Calculated properties

niobium molybdenum rhenium sulfide (NbMo2ReS8) in Pm, free-standing 2D crystal, number of layers: 1; PET-MAD-S 1.6+D3(BJ) (machine-learned potential); enthalpy of formation: -0.9 eV per atom
Bi3SbSe6, free-standing 2D crystal; SCAN (remark: doubtful: it includes the strain energy of another functional's geometry); enthalpy of formation: -0.3 eV per atom
Fe6Co3PdNi2 intermetallic in Cmmm; DFT (PBE) (remark: doubtful: it includes the strain energy of another functional's geometry); enthalpy of formation: 0.0 eV per atom
In2GaAlSe4S2 in P1; DFT (PBE); enthalpy of formation: -0.6 eV per atom
CdZn3S2Se2 in P3m1; DFT (PBEsol); enthalpy of formation: -0.7 eV per atom
VSiC2 in P3m1; DFT-LDA (remark: doubtful: it includes the strain energy of another functional's geometry); enthalpy of formation: 0.1 eV per atom
Pt3IrSi4 in Cm; r2SCAN meta-GGA; enthalpy of formation: -0.7 eV per atom
ordered W0.5Mo0.5Se2 in Pmma; PBE+rVV10L (remark: doubtful: it includes the strain energy of another functional's geometry); enthalpy of formation: -0.6 eV per atom
In4GaSb3As2 in Cm; DFT-LDA; enthalpy of formation: -0.1 eV per atom
scheelite-type lutetium vanadate in I41/a; DFT (PBE); enthalpy of formation: -3.0 eV per atom
HfTaC2 in R-3m; SevenNet-l3i5 (machine-learned potential); enthalpy of formation: -0.9 eV per atom
niobium molybdenum sulfide (NbMoS4) in Cm, free-standing 2D crystal, number of layers: 1; PBE+D3(BJ); enthalpy of formation: -1.0 eV per atom
barium cadmium arsenide (Ba2CdAs2) in Cmc21; PET-MAD-S 1.6 (machine-learned potential); enthalpy of formation: -1.2 eV per atom
PdCo2 intermetallic in P63/mmc; PET-OMat-S (machine-learned potential); enthalpy of formation: 0.2 eV per atom
MgSnN2 (magnesium tin nitride) in P3m1; vdW-DF2 (remark: doubtful: it includes the strain energy of another functional's geometry); enthalpy of formation: -0.4 eV per atom
Bi2Sb4Se9, free-standing 2D crystal; DFT (PBE) (remark: doubtful: it includes the strain energy of another functional's geometry); enthalpy of formation: -0.3 eV per atom
Mg6SbPAs2 in Fmm2; r2SCAN+D3(BJ) (remark: doubtful: it includes the strain energy of another functional's geometry); enthalpy of formation: -0.6 eV per atom
TeO2 (tellurium(IV) oxide) in P43212; r2SCAN meta-GGA (remark: doubtful: it includes the strain energy of another functional's geometry); enthalpy of formation: -1.1 eV per atom; vs expt.: formation enthalpy = -322.7 kJ/mol
ordered NaCl0.6I0.4 in C2/m; PET-OMat-S (machine-learned potential); enthalpy of formation: -1.7 eV per atom
AuSb2 in Pa-3; MACE-MPA-0 (machine-learned potential); enthalpy of formation: -0.1 eV per atom; vs expt.: formation enthalpy = -16.2 kJ/mol (298 K, solution calorimetry in liquid Sb)
ordered Al0.5In1.5O3 in Cm; SevenNet-l3i5 (machine-learned potential); enthalpy of formation: -1.8 eV per atom
ordered SnS0.5Se1.5 in P21/m; PET-OMat-S+D3(BJ) (machine-learned potential); enthalpy of formation: -0.4 eV per atom
Ta3HfNbC5 in Cm; DFT (PBEsol); enthalpy of formation: -0.2 eV per atom
Sb2SeTe2 in Cm, sheet, 1 layer; MACE-MPA-0 (machine-learned potential) (remark: doubtful: it includes the strain energy of another functional's geometry); enthalpy of formation: -0.2 eV per atom
ordered Zr0.5Ti0.5Te2 in P2/m; DFT-LDA (remark: doubtful: it includes the strain energy of another functional's geometry); enthalpy of formation: -0.8 eV per atom
barium tin oxide (BaSnO2) in P21/c; SevenNet-l3i5+D3(BJ) (machine-learned potential); enthalpy of formation: -2.1 eV per atom
CoNi2Cu2 in I4/mmm; DFT (PBEsol); enthalpy of formation: 0.0 eV per atom
ordered Sn0.5Ge0.5O2 in Pmn21; PBEsol+D3(BJ) (remark: doubtful: it includes the strain energy of another functional's geometry); enthalpy of formation: -1.6 eV per atom
indium titanium fluoride (InTiF4) in P-43m; DFT (PBEsol); enthalpy of formation: -2.5 eV per atom
Hg2SiO4 in Fddd, free-standing 2D crystal, number of layers: 1; PBE+D3(BJ); enthalpy of formation: -1.2 eV per atom
tantalum titanium silicide (TaTi3Si4) in Pmmm; SCAN (remark: doubtful: it includes the strain energy of another functional's geometry); enthalpy of formation: -0.4 eV per atom
Sn2CGe in R3m; DFT-LDA; enthalpy of formation: 0.7 eV per atom